Calculated properties

Within DFT-LDA, Al3 Cu4 (C2/m) (-1% biaxial strain in the (001) plane) is found to have a theoretical band-gap energy of 0.00 eV. In the lab, unstrained Al3 Cu4 (monoclinic) shows a band gap of 0 eV (metallic, no gap).
O2 Pb1 Sn1 (Cmc2_1) (+3% biaxial strain in the (001) plane) was studied in rev-vdW-DF2, where its theoretical band-gap energy equals 1.48 eV.
Within DFT-LDA, Mo4SeTe7 (P3m1) (+0.5% uniaxial strain along [1-100]) is found to have a theoretical band-gap energy of 0.33 eV.
Al2 Ga1 In1 O6 (R3) (-2.4% biaxial strain in the (0001) plane) was studied in HSE06@PBE, where its theoretical band-gap energy equals 5.02 eV.
Within PBE0@PBE, Ca1 F3 Rb1 (Pm-3m) is found to have a theoretical band-gap energy of 9.50 eV. Experimentally, it has a band gap of 10.8 eV (perovskite, impurity luminescence excitation spectrum).
Within HSE06 hybrid DFT, O6 Sn1 Sr2 Ti1 (Pmm2) is found to have a theoretical band-gap energy of 3.85 eV.
Within HSE06 hybrid DFT, Bi2FeAlO6 (R3) (+2.4% biaxial strain in the (11-20) plane) is found to have a theoretical band-gap energy of 2.99 eV.
Pd3 Pt1 Ru2 Si3 (Amm2) was studied in DFT (PBEsol), where its theoretical band-gap energy equals 0.00 eV.
wurtzite ZnO (P63mc) (+4.5% shear strain between [11-20] and [0001]) was studied in HSE06@PBE, where its theoretical band-gap energy equals 2.62 eV. Measurements on unstrained ZnO (P63mc) find a band gap of 3.2 eV (bulk).
Nb1 O6 Ti1 Zr1 (P3m1) was studied in DFT (PBE), where its theoretical band-gap energy equals 0.00 eV.
La2 O6 Pb1 Ti1 (R-3) (at 3 GPa) was studied in WC, where its theoretical band-gap energy equals 2.04 eV.
Mo1 S2 Se2 W1 (R3m) (at 2 GPa) was studied in rev-vdW-DF2, where its theoretical band-gap energy equals 0.44 eV. Experimentally, Mo1 S2 Se2 W1 (alloy, P63/mmc) has an optical gap of 1.74 eV (nanostructure, UV-Vis absorbance).
Within HSE06 hybrid DFT, Mo1 O6 Sr2 Ti1 (I4/m) is found to have a theoretical band-gap energy of 0.00 eV.
beta-GaSe (+1.6% biaxial strain in the (0001) plane) was studied in GW (G0W0@PBEsol), where its theoretical band-gap energy equals 1.28 eV. Experiment gives unstrained GaSe (P63/mmc) a band gap of 1.98 eV (295 K, optical absorption).
Within DFT-LDA, Mg1 Se1 (R3m) is found to have a theoretical band-gap energy of 2.54 eV. When Mg1 Se1 (zinc blende, F-43m) is measured, the band gap is 4.05 eV (300 K).
Within DFT (PBEsol), Ba1 Hf1 Zn2 (P4/mmm) (-1% uniaxial strain along [110]) is found to have a theoretical band-gap energy of 0.00 eV.